First-principles data

| Crystal | Space group | System | experiment | Functional | Remark | Result |
|---|---|---|---|---|---|---|
| trigonal Ge₃SeTe₂ | P3m1, trigonal | - | - | r²SCAN+rVV10 | - | formation energy -0.08 eV/atom |
| ScTiHf2Pd12 | I4/mmm | - | - | SOGGA | - | density of states within about 0.4 eV of the Fermi level 0.193 states/eV per atom |
| tetragonal barium hafnium ruthenium oxide Ba₄Hf₃RuO₁₂ | P4/mmm, tetragonal | - | - | HSE06 | - | magnetic moment 0.11 μB/atom |
| trigonal lanthanum bismuth oxide LaBiO₃ | P3̄m1, trigonal | - | - | HSE06 | - | theoretical band gap 3.50 eV |
| monoclinic ordered WPtS₁.₅Se₂.₅ | Pm, monoclinic | - | - | TM | doubtful: it includes the strain energy of another functional's geometry | formation energy -0.41 eV/atom |
| K2SnBr6 | I4/m | - | - | HSEsol | - | theoretical band gap 2.79 eV |
| monoclinic Sn₂SiSe₃S | Cc, monoclinic | - | - | PBEsol | - | volume 27.3 Å³/atom |
| rhombohedral Y-Hf-Ni compound Y₂Hf₂Ni₃ | R3̄m, rhombohedral | - | - | TM | doubtful: it includes the strain energy of another functional's geometry | formation energy -0.27 eV/atom |
| monoclinic calcium scandium oxide Ca₂Sc₃O₆ | C2/m, monoclinic | - | - | r²SCAN+D3(BJ)-ATM | - | theoretical band gap 0.00 eV |
| cubic Ti-Pd-Ni-Ga compound TiPdNiGa | F4̄3m, cubic | - | - | r2SCAN | - | formation energy -0.58 eV/atom |
| orthorhombic Hf-Zn-Al compound Hf₂ZnAl | Pmmm, orthorhombic | - | - | GAM | - | formation energy -0.21 eV/atom |
| In2Cu2BiSb | P-4m2 | - | - | LDA | without LO-TO splitting | highest zone-center phonon 167 cm-1 |
| triclinic C₁₂H₁₄MnN₄O₁₄ | P1̄, triclinic | at 1 GPa | - | r²SCAN+rVV10 | without LO-TO splitting | highest zone-center phonon 3690 cm-1 |
| HfPt2Se5Te | P3m1 | - | - | HSE12s+SOC | - | density of states within about 0.2 eV of the Fermi level 0.069 states/eV per atom |
| TiAl3-type Pd₃V | - | - | a = 3.847, c = 7.753 Å (diffraction) | r2SCAN | - | lattice constant a 3.856 Å; lattice constant c 7.784 Å; density 10.62 g/cm³; mean distance to the nearest neighbour 2.726 Å |
| tetragonal barium lanthanum titanium nitride BaLaTi₂N₅ | P4/mmm, tetragonal | +1% uniaxial strain along [001] | - | r2SCAN | - | density of states within about 0.2 eV of the Fermi level 0.576 states/eV per atom; energy relative to the unstrained cell 0.805 meV/atom; uniaxial stress, positive in tension 1.920 GPa |
| tetragonal mercury manganese telluride HgMn₆Te₇ | I4̄m2, tetragonal | - | - | r2SCAN | - | largest spin moment on one atom 4.485 μB |
| B19 IrMo | - | - | volume 14.64 Å³/atom (diffraction) | r²SCAN+SOC | - | volume 14.7 Å³/atom |
| monoclinic Fe-Pt-Pd-Ni compound FePtPdNi | P2/m, monoclinic | - | - | LDA | - | magnetic moment 1.08 μB/atom |
| orthorhombic Bi₂TeO₆ | Cmce, orthorhombic | at 3 GPa | - | DD-r²SCANH | - | onset of strong absorption (10 per μm) 4.526 eV; reflectance at 589 nm 14.60 %; refractive index at 589 nm 2.237; extinction coefficient at 589 nm 0.000; refractive index at 193 nm 3.033; extinction coefficient at 193 nm 0.649 |
| LaFe2AlO6 | P4/mmm | - | - | PBEsol | - | density of states within about 0.2 eV of the Fermi level 0.421 states/eV per atom; spin polarisation near the Fermi level -44.13 %; largest spin moment on one atom 2.408 μB |
| trigonal Zn₃Mg₃S₂Se₄ | P3m1, trigonal | - | - | WC | - | electron effective mass 0.16 m_e |
| Ga6P2NSb3 | P3m1 | - | - | r2SCAN | - | density 5.198 g/cm³; mean distance to the nearest neighbour 2.363 Å; lattice constant a 3.989 Å; lattice constant c 19.93 Å; mean distance from the N site to its 4 nearest neighbours 2.241 Å |
| NaLa2Se3 | P-3m1 | - | - | PBEsol | - | density of states within about 0.2 eV of the Fermi level 0.313 states/eV per atom |